Calculated properties

When orthorhombic BaSrRu2O6 in Imm2, no. 44 (+3% [010] uniaxial strain) is calculated with DFT-PBEsol, the lattice constant a is 5.528 Å, the lattice constant b is 8.111 Å, the lattice constant c is 5.562 Å, the density is 6.965 g/cm³, the mean distance to the nearest neighbour is 2.102 Å and the shortest distance from O to its first shell of neighbours is 1.967 Å.
We ran DFT-PBEsol on O3-NaScO2 in R-3m, no. 166 (biaxial ε_∥ = +3%, (0001) plane) and found that its lattice constant a is 3.245 Å, its lattice constant c is 16.00 Å, its density is 3.412 g/cm³, its mean distance to the nearest neighbour is 2.234 Å, its shortest distance from Sc to its first shell of neighbours is 2.158 Å and its longest distance from Sc to its first shell of neighbours is 2.158 Å. In experiments on unstrained NaScO2 (R-3m), a = 3.166, c = 16.27 Å (diffraction).
We ran DFT-PBEsol on hexagonal AgBSi in P6_3/mmc, no. 194 and found that its lattice constant a is 3.431 Å, its lattice constant c is 8.092 Å, its density is 5.909 g/cm³ and its mean distance to the nearest neighbour is 2.264 Å.
We ran DFT-PBEsol on rhombohedral scandium orthoaluminate (ScAlO3) in R3c, no. 161 (at 2 GPa) and found that its lattice constant a is 5.058 Å, its lattice constant c is 13.06 Å, its density is 4.129 g/cm³, its mean distance to the nearest neighbour is 1.907 Å, its shortest distance from O to its first shell of neighbours is 1.871 Å and its longest distance from O to its first shell of neighbours is 2.196 Å. Measurements on ScAlO3 (perovskite, Pnma) at ambient pressure find a density of 4.28 g/cm³.
We ran DFT-PBEsol on monoclinic CdZn4O5 in Cm, no. 8 (biaxial ε_∥ = -0.8%, (001) plane) and found that its lattice constant a is 10.84 Å, its lattice constant b is 3.251 Å, its lattice constant c is 8.104 Å, its density is 6.011 g/cm³, its mean distance to the nearest neighbour is 1.988 Å and its shortest distance from Zn to its first shell of neighbours is 1.953 Å.
When orthorhombic Y2Ni3Ga9 in Cmcm, no. 63 is calculated with DFT-PBE, the lattice constant a is 12.85 Å, the lattice constant b is 7.452 Å and the lattice constant c is 9.485 Å.
When rhombohedral SrAg4PSb in R3m, no. 160 is calculated with DFT-PBEsol, the lattice constant a is 4.549 Å, the lattice constant c is 24.39 Å, the density is 7.656 g/cm³, the mean distance to the nearest neighbour is 2.736 Å, the shortest distance from Sr to its first shell of neighbours is 3.170 Å and the longest distance from Sr to its first shell of neighbours is 3.807 Å.
We ran DFT-PBEsol on monoclinic Na2CoGaO4 in C2/m, no. 12 (+1.6% [010] uniaxial strain) and found that its lattice constant a is 10.56 Å, its lattice constant b is 2.986 Å, its lattice constant c is 5.061 Å, its density is 5.022 g/cm³, its mean distance to the nearest neighbour is 2.046 Å and its shortest distance from Ga to its first shell of neighbours is 1.993 Å.
We ran DFT-PBE on monoclinic Pb3Ti2SnO9 in Cm, no. 8 (-3% [001] uniaxial strain) and found that its lattice constant a is 11.09 Å, its lattice constant b is 5.518 Å, its lattice constant c is 7.105 Å, its density is 7.603 g/cm³, its mean distance to the nearest neighbour is 2.021 Å and its shortest distance from Ti to its first shell of neighbours is 1.739 Å.
We ran DFT-r2SCAN on TiMoN2 in Cc (+0.75% biaxial strain in the (100) plane) and found that its lattice constant a is 5.704 Å, its lattice constant b is 10.10 Å, its lattice constant c is 5.553 Å, its density is 7.135 g/cm³, its mean distance to the nearest neighbour is 2.141 Å and its shortest distance from N to its first shell of neighbours is 2.118 Å.
We ran DFT-PBEsol on monoclinic InGaAlN3 in Cm, no. 8 (biaxial ε_∥ = +1.5%, (001) plane) and found that its lattice constant a is 12.30 Å, its lattice constant b is 3.313 Å, its lattice constant c is 7.693 Å, its density is 5.578 g/cm³, its mean distance to the nearest neighbour is 1.952 Å and its shortest distance from N to its first shell of neighbours is 1.881 Å.
When rhombohedral La2PbSnO6 in R-3, no. 148 is calculated with DFT-PBE, the lattice constant a is 6.220 Å, the lattice constant c is 14.84 Å, the density is 7.011 g/cm³ and the mean distance to the nearest neighbour is 2.207 Å.
When PbSnSSe in P4/mmm (-1% uniaxial strain along [110]) is calculated with DFT (LDA), the lattice constant a is 4.137 Å, the lattice constant c is 5.899 Å, the density is 7.185 g/cm³, the mean distance to the nearest neighbour is 2.910 Å, the shortest distance from Pb to its first shell of neighbours is 2.910 Å and the longest distance from Pb to its first shell of neighbours is 2.950 Å.
We ran PBE+D3(BJ) on Mo3ReS7Se in P3m1 (-1% biaxial strain in the (0001) plane) and found that its lattice constant a is 3.137 Å, its lattice constant c is 24.20 Å, its density is 6.260 g/cm³, its mean distance to the nearest neighbour is 2.405 Å, its shortest distance from Re to its first shell of neighbours is 2.395 Å and its longest distance from Re to its first shell of neighbours is 2.397 Å.
We ran PBE+U on monoclinic La2Cr2O7 in Cc, no. 9 and found that its lattice constant a is 10.40 Å, its lattice constant b is 10.38 Å, its lattice constant c is 7.355 Å and its β of the conventional cell is 135.0 °.
When BiSbSeTe2 in Cm (-1.6% uniaxial strain along [100]) is calculated with r²SCAN+D3(BJ), the lattice constant a is 20.34 Å, the lattice constant b is 4.266 Å, the lattice constant c is 7.394 Å, the density is 6.945 g/cm³, the mean distance to the nearest neighbour is 2.925 Å and the shortest distance from Se to its first shell of neighbours is 2.715 Å.
We ran PBE+D3(BJ) on trigonal PtSeTe in P3m1, no. 156 and found that its lattice constant a is 3.923 Å, its lattice constant c is 4.910 Å, its density is 10.19 g/cm³ and its mean distance to the nearest neighbour is 2.611 Å.
We ran DFT-PBEsol on rock-salt SnAs in Fm-3m (at 2 GPa) and found that its lattice constant a is 5.667 Å, its density is 7.068 g/cm³, its mean distance to the nearest neighbour is 2.833 Å, its shortest distance from Sn to its first shell of neighbours is 2.833 Å, its longest distance from Sn to its first shell of neighbours is 2.833 Å and its change in volume is -2.541 %. As measured, SnAs (rock salt, Fm-3m) at ambient pressure has a = 5.7 Å.
When Cu2CdTiTe4 in I-42m (+1% uniaxial strain along [110]) is calculated with DFT-PBE, the lattice constant a is 6.239 Å, the lattice constant c is 12.23 Å, the density is 5.567 g/cm³, the mean distance to the nearest neighbour is 2.651 Å, the shortest distance from Cd to its first shell of neighbours is 2.869 Å and the longest distance from Cd to its first shell of neighbours is 2.871 Å.
We ran DFT-PBE on rhombohedral CuBiTe2 in R3m, no. 160 (at 2 GPa) and found that its lattice constant a is 4.369 Å, its lattice constant c is 23.05 Å, its density is 6.898 g/cm³, its mean distance to the nearest neighbour is 2.700 Å, its shortest distance from Cu to its first shell of neighbours is 2.530 Å and its longest distance from Cu to its first shell of neighbours is 2.695 Å.
We ran DFT-PBEsol on monoclinic HfNbTi2O8 in Cm, no. 8 and found that its lattice constant a is 12.61 Å, its lattice constant b is 3.868 Å, its lattice constant c is 6.669 Å, its density is 5.290 g/cm³, its mean distance to the nearest neighbour is 1.902 Å and its β of the conventional cell is 107.2 °.
We ran PBE+D3(BJ) on demicheleite-(Br) (bismuth thiobromide) in Pnma, no. 62 (biaxial ε_∥ = -1.5%, (100) plane) and found that its lattice constant a is 8.257 Å, its lattice constant b is 3.993 Å, its lattice constant c is 9.584 Å, its density is 6.746 g/cm³, its mean distance to the nearest neighbour is 2.768 Å and its shortest distance from S to its first shell of neighbours is 2.635 Å. In the lab, BiSBr (Pnma) shows a = 8.155, b = 4.064, c = 9.86 Å (powder X-ray diffraction, on the paper's own axes). In the lab, unstrained BiSBr (Pnma) shows a density of 6.83 g/cm³ (298 K, X-ray).
We ran DFT-PBEsol on InVO3 in R3c (-1.2% uniaxial strain along [0001]) and found that its lattice constant a is 5.308 Å, its lattice constant c is 13.48 Å, its density is 6.475 g/cm³, its mean distance to the nearest neighbour is 2.002 Å, its shortest distance from O to its first shell of neighbours is 1.973 Å and its longest distance from O to its first shell of neighbours is 2.332 Å.
When MgZnO2 in Pmc21 (-1.6% uniaxial strain along [100]) is calculated with DFT-PBEsol, the lattice constant a is 3.220 Å, the lattice constant b is 5.650 Å, the lattice constant c is 5.189 Å, the density is 4.281 g/cm³, the mean distance to the nearest neighbour is 1.964 Å and the shortest distance from O to its first shell of neighbours is 1.957 Å.